## lacunar spinel V4AlS8 (F-43m, #216)
r²SCAN results
1/α at 30.4 nm (TDDFT): 102.8 nm
1/α at 58.4 nm (TDDFT): 10.2 nm
TDDFT reflectance at 30.4 nm: 0.14 %
TDDFT reflectance at 58.4 nm: 25.7 %

## Be3CdS4 (R3m, #160)
r²SCAN results
volume: 16.8 Å³/atom

## FeCuSb (P4/nmm)
r²SCAN results
volume: 15.9 Å³/atom

## orthorhombic Ru2Ge3
r²SCAN results
κL along a at 300 K (BTE, r2SCAN): 2.30 W/m-K
lattice thermal conductivity along the b axis at 300 K (BTE, r2SCAN): 2.57 W/m-K
κL,c(300 K) from DFT (r2SCAN) + phonon BTE: 3.20 W/m-K
phonon mean free path at 50% cumulative lattice thermal conductivity at 300 K (BTE, r2SCAN): 29.1 nm
Tr(κL)/3 of the isotopically pure material at 300 K (BTE, r2SCAN functional): 2.77 W/m-K
four-phonon scattering fraction for heat-carrying modes at 300 K from the Boltzmann transport equation with r2SCAN: 7.8 %

## AgGa(SeO4)2 (C2/m)
HSE results
volume: 14.2 Å³/atom

## β-gallium oxyhydroxide
Boltzmann equation in r2SCAN results
ratio of coherence conductivity κc to total lattice thermal conductivity κL at 300 K (BTE with the r2SCAN functional): 1.79 %
max/min LTC anisotropy at 300 K (DFT-r2SCAN + BTE): 1.74
worst-direction phonon thermal conductivity kph at 300 K (Boltzmann transport, r2SCAN): 9.86 W/m-K
average phonon broadening relative to mode frequency at 300 K from the BTE with the r2SCAN functional: 1.72 %
isotropic average of the lattice thermal conductivity at 300 K at the r2SCAN level: 12.5 W/m-K

## potassium strontium carbonate fluoride (P-6m2, #187)
r²SCAN results
ρ_calc: 3.04 g/cm³
formation energy ΔEcp relative to the most competing phases: 8 meV per atom
cohesive energy: 5.41 eV atom⁻¹

## 3R-cuprous chromite
r2SCAN+U results
remark: without scattering by spins
a-axis lattice thermal conductivity κ_lat at 300 K (r2SCAN+U, phonon BTE): 62.26 W/m-K
b-axis lattice thermal conductivity κl at T = 300 K from Boltzmann transport theory at the r²SCAN+U level: 62.26 W/m-K
κph ∥ c (300 K, BTE, r2SCAN with Hubbard U): 73.35 W/m-K
maximum directional κL at 300 K from the r2SCAN+U phonon Boltzmann transport equation: 73.35 W/m-K
average κL at 300 K without isotope scattering (r2SCAN+U, phonon BTE): 68.13 W/m-K
experiment: thermal conductivity 5.5 W/(m K) (polycrystal, 300 K)

## Rh3Ca2Sb (R-3m, #166)
r²SCAN results
K0: 118 GPa

## PdFe2MgO6 (R3, #146)
r²SCAN results
largest local moment: 3.81 Bohr magnetons
μ0M: 0.00 T
E(lowest non-FM order) − E(FM): -149 meV per magnetic atom

## TaNbO4 (C2/m), (100) surface
r²SCAN results
E_surf: 1.24 J/m²

## kappa-phase CoW4Hf9
r2SCAN, from the Fermi surface results
average unscreened plasma frequency: 1.84 eV

## Ta2Se (P4/nmm, #129)
anisotropic Eliashberg theory in PBEsol results
superconducting transition temperature from anisotropic Eliashberg theory: 6.8 K
experiment: superconducting temperature 3.8 K (by susceptibility, resistivity and heat capacity, on a polycrystal)

## ScGd3O6 (Cmc21, #36)
r²SCAN results
remark: the magnetic order is undecided
largest local moment: 6.86 Bohr magnetons
μ0M: 0.00 T
E(lowest non-FM order) − E(FM): -4 meV per magnetic atom

## VMg2I6 (C2/m, #12)
r2SCAN+U+rVV10 results
calculated smallest valence-to-conduction band separation at the same k-point: 2.97 eV

## ordered MgTe0.75Se0.25 (P-43m, #215), temperature: 300, bands: hse06, carriers: electrons, doping: 19
derived from AMSET without the carriers' screening of phonons (r2SCAN's bands fitted to HSE06's, with spin-orbit coupling), and from the phonons' Boltzmann equation (r2SCAN+rVV10) results
ZT at optimal n-type doping (T = 300 K, calculated κL): 0.006